| crystal | space group | theory | volume [Å3/atom] | measured |
|---|---|---|---|---|
| ordered Rb₀.₈Li₀.₂Cl | P2/m | r2SCAN+rVV10 | 28.2 | - |
| TlCuFe2O4 | Fmm2 | r2SCAN+rVV10 | 16.0 | - |
| NaMn₂HO₂ | Cc | r²SCAN | 12.8 | - |
| Nb2Mo3O14 | Cm | r²SCAN | 14.1 | - |
| RbKSiF₆ | P6₃mc | r²SCAN | 14.7 | - |
| lithium magnesium zirconium oxide (Li₂MgZrO₄) | P2/c | r²SCAN | 10.0 | - |
| magnesium sulfide (MgS) | P4₂/mnm | r²SCAN | 23.6 | MgS (Fm-3m): volume = 17.61 Å³/atom (diffraction) |
| barium hafnium selenide (BaHfSe₃) | P6₃/mmc | r2SCAN+rVV10 | 28.0 | - |